Calculations on TiGeO4 (space group Pmc2_1) with HSE yield a theoretical E_gap of 4.48 eV.
Calculations on LaAgPdAu (space group Pmmm) with TPSS yield a theoretical E_gap of 0.00 eV.
With r2SCAN+SOC, we obtain for CdMgZnSSe2 (space group Cc) a theoretical E_gap of 2.09 eV.
Calculations on In2Ga2N3As (space group Pmm2) (+1.2% biaxial strain in the (010) plane) with optB86b-vdW yield a theoretical E_gap of 0.00 eV.
Calculations on Ba2ZnF6 (space group P-3m1) with HSE yield a theoretical E_gap of 8.14 eV.
Calculations on Ca6Se3O2 (space group C2/m) (+1% biaxial strain in the (001) plane, other dimensions held) with HSE yield a theoretical E_gap of 0.71 eV.
Calculations on Au5Al3 (space group Cmmm) with HSE yield a theoretical E_gap of 0.00 eV.
Calculations on Zr2VC (space group P-6m2) with PBEsol+DMFT yield a theoretical E_gap of 0.00 eV.
With HSE, we obtain for zinc orthosilicate (Zn2SiO4) (space group I-42m) (+1% uniaxial strain along [001], other dimensions held) a theoretical E_gap of 4.55 eV. Experimentally, unstrained Zn2SiO4 (willemite, R-3) has a band gap of 5.4 eV.
Calculations on CdAc2O4 (space group I4/mmm) (on the lattice of MgAc2O4) with HSE (remark: doubtful) yield a theoretical E_gap of 0.21 eV.
Calculations on Ca2ZnTe3 (space group P6322) with r²SCAN yield a theoretical E_gap of 0.00 eV.
With GGA-PBEsol, we obtain for Cd8S6TeSe (space group Pm) (on the lattice of Hg8S6TeSe) a theoretical E_gap of 0.79 eV.
With HSE, we obtain for Pd2CoAu (space group P4/mmm) a theoretical E_gap of 0.00 eV.
Calculations on Sr2In2Al2Te5Se3 (space group P1) with HSE yield a theoretical E_gap of 1.73 eV.
Calculations on ordered AlP0.5As0.5 (space group Pmc2_1) (+1.5% uniaxial strain along [100]) with LDA yield a theoretical E_gap of 1.50 eV.
With HSE, we obtain for ordered LaAl0.25Ga0.75 (space group Cm) (+2% biaxial strain in the (001) plane, other dimensions held) a theoretical E_gap of 0.00 eV.
Calculations on LiNbO3-type ZnTiO3 (space group R3c) with GGA-PBEsol yield a theoretical E_gap of 2.89 eV. Experimentally, ZnTiO3 (R-3) has a band gap of 3.1 eV.
With LDA, we obtain for PbGe2S2Se (space group Cmc2_1) a theoretical E_gap of 1.01 eV.
Calculations on LaYInAl (space group F-43m) (on the lattice of LaYInZn) with HSE yield a theoretical E_gap of 0.00 eV.
With HSE, we obtain for NiPt5Cu4Ga2 (space group C2/m) (at 12 GPa) a theoretical E_gap of 0.00 eV.
With SCAN, we obtain for Sc2TiGaC (space group P4/mmm) a theoretical E_gap of 0.00 eV.
Calculations on rubidium hexafluorotantalate(V) (RbTaF6) (space group Fm-3m) (+1% uniaxial strain along [111]) with evGW0@r2SCAN yield a theoretical E_gap of 11.98 eV.
With PBEsol+D3(BJ), we obtain for Ca3SiO (space group Imma) (remark: doubtful: the gap is so narrow that the bands may be crossed or inverted) a theoretical E_gap of 0.03 eV. Measurements on Ca3SiO (Imma) find a band gap of 0.87 eV (powder, diffuse reflectance).
With rMS-RPBEl, we obtain for CdBiS2Br (space group C2/m) a theoretical E_gap of 1.98 eV.